Calculated properties

crystal, space group, system, method, remark, top optical phonon [cm-1], experiment
CaPbZr2O6, P4/mmm, -, PBE, without LO-TO splitting, 758, -
LiBaBi, P-62m, -, SevenNet-0 (machine-learned potential), without LO-TO splitting, 196, -
δ-niobium dihydride, -, -, PET-OMat-S (machine-learned potential), without LO-TO splitting, 1284, -
hcp palladium, -, "+2% (10-10) biaxial strain, out-of-plane dimension fixed", PBEsol, without LO-TO splitting, 198, -
Ta2NbCo9, P4/mmm, -, PBE, without LO-TO splitting, 263, -
RbMg2AsSe, I-4m2, "-1.5% (001) biaxial strain, out-of-plane dimension fixed", PBEsol+D3, without LO-TO splitting, 332, -
lithium bismuthate (LiBiO3), R3c, at the lattice parameters of LiNbO3, LDA, without LO-TO splitting, 649, -
CoPd, P-6m2, -0.75% [0001] uniaxial strain, MACE-MPA-0 (machine-learned potential), without LO-TO splitting, 233, -
NbP, I41md, +2.25% biaxial strain in the (001) plane, PET-OMat-S (machine-learned potential), without LO-TO splitting, 357, "unstrained NbP (non-centrosymmetric body-centred tetragonal (NbAs type), I41md): highest zone-centre phonon 389.2 cm⁻¹ (single crystal, 300 K, polarized micro-Raman)"
InBNP, P3m1, -, MACE-MPA-0 (machine-learned potential), without LO-TO splitting, 548, -
NaScBi2As2, Pmm2, -, PET-OMat-S (machine-learned potential), without LO-TO splitting, 195, -
NbTe2, -, sheet, AM05, without LO-TO splitting, 251, -
ordered Hg0.5Zn0.5Se0.5Te0.5, R3m, at the lattice parameters of CdZnSeTe, MACE-MPA-0 (machine-learned potential), without LO-TO splitting, 186, -
Ga2Al3P3As2, Cm, -, GFN1-xTB (tight binding), without LO-TO splitting, 394, -
ordered In0.5Ga0.5P0.5Sb0.5, Pmm2, at the lattice parameters of InGaAsSb, MACE-MPA-0 (machine-learned potential), without LO-TO splitting, 275, -
ordered Sn0.75Si0.25O2, Immm, -, rigid-ion Morse (force field), without LO-TO splitting, 932, -